Computed values

Task: estimate the Tersoff (force field) result for SiGe in R-3m, rhombohedral (uniaxial strain ∥ [11-20]: -2%).
Answer: V/N 21 A^3/atom

Q: What does r²SCAN give for Mg3ZnCd2S3Se3 in Cm, monoclinic (uniaxial strain ∥ [010]: +1.5%)?
A: The V/N is 25 A^3/atom.

Task: estimate the GGA-PBEsol result for BaAlBO3F2 in P-62c, hexagonal (biaxially strained by -0.5% in the (0001) plane).
Answer: V/N 12 A^3/atom
When unstrained BaAlBO3F2 (P63/m) is measured, the volume is 12.12 Å³/atom (diffraction).

Q: What does GGA-PBEsol give for LuAgS2 in I4_1/amd, tetragonal (biaxially strained by -1.6% in the (100) plane)?
A: The V/N is 20 A^3/atom.

Q: What does PET-OMat-S (machine-learned potential) give for MgCd2ZnSe4 in Cm, monoclinic?
A: The V/N is 28 A^3/atom.

Task: estimate the GGA-PBEsol result for Mn2Ni4MgGa in R-3m.
Answer: V/N 12 A^3/atom

Task: estimate the PET-OMat-S (machine-learned potential) result for Pb4SSe2Te in Pmm2, orthorhombic.
Answer: V/N 31 A^3/atom

Q: What does r²SCAN give for PtCoNiSi6 in P3m1, trigonal (pressurized to 4.5 GPa)?
A: The V/N is 13 A^3/atom.

Q: What does r²SCAN give for high tridymite (silicon dioxide)?
A: The V/N is 17 A^3/atom.
Experiment gives it a volume of 15.23 Å³/atom (diffraction).

Q: What does PET-OMAD-S (machine-learned potential) give for Li2SnGa2As in P3m1, trigonal?
A: The V/N is 19 A^3/atom.

Task: estimate the AM05 result for tetragonal PTO (uniaxial strain ∥ [110]: +0.8%) (remark: doubtful: it relaxed to a cell whose proportions differ from the given one's by over 8%).
Answer: V/N 13 A^3/atom
Experiment gives unstrained PbTiO3 (P4mm) a volume of 12.63 Å³/atom (diffraction).

Q: What does GFN1-xTB (tight binding) give for Ti4NbN5 in C2/m, monoclinic (uniaxial strain ∥ [100]: +1%)?
A: The V/N is 9 A^3/atom.

Task: estimate the rev-vdW-DF2 result for C (carbon) in R-3m, rhombohedral (R-3m configuration 1 prior to optimization).
Answer: V/N 9 A^3/atom
Measurements on C (Fd-3m) find a volume of 5.67 Å³/atom (303 K, diffraction).

Task: estimate the GGA-PBEsol result for PtMn in P4/mmm (+2% uniaxial strain along [001]) (remark: doubtful: the run may have ended in a false, metastable or unconverged electronic or spin state).
Answer: V/N 14 A^3/atom
Measurements on unstrained PtMn (P4/mmm) find a volume of 14.66 Å³/atom (diffraction).

Task: estimate the PBE+D3(BJ) result for TaNbW2Se8 in P-6m2 (-1% uniaxial strain along [11-20]).
Answer: V/N 20 A^3/atom

Task: estimate the PW91 result for wurtzite zinc(II) selenide.
Answer: V/N 24 A^3/atom
Experimentally, it has a volume of 22.39 Å³/atom (diffraction).

Task: estimate the rSCAN result for In2AlAs2Sb in P3m1, trigonal (pressurized to 3 GPa).
Answer: V/N 27 A^3/atom

Q: What does PET-OMAD-S (machine-learned potential) give for ScGaN2 in P4/mmm (+1% biaxial strain in the (100) plane)?
A: The V/N is 11 A^3/atom.

Task: estimate the GFN1-xTB (tight binding) result for GaAlP2 in P3m1, trigonal (pressurized to 0.5 GPa).
Answer: V/N 22 A^3/atom

Task: estimate the MACE-MPA-0+D3(BJ) (machine-learned potential) result for Cs2BiSbO4 in C2, monoclinic (ordered, space group C2, 33% unlike pairs).
Answer: V/N 24 A^3/atom

Task: estimate the PET-OMat-S (machine-learned potential) result for HfRuMoN3 in I4mm, tetragonal.
Answer: V/N 11 A^3/atom

Task: estimate the GGA-PBE result for Pr2YFe13C2 in P6/mmm, hexagonal.
Answer: V/N 14 A^3/atom

Task: estimate the LDA result for SrNbO3 in P4/mbm, tetragonal.
Answer: V/N 13 A^3/atom
Measurements on SrNbO3 (Pnma) find a volume of 13.07 Å³/atom (diffraction).

Task: estimate the r²SCAN result for Hf3TiO8 in Cmmm.
Answer: V/N 10 A^3/atom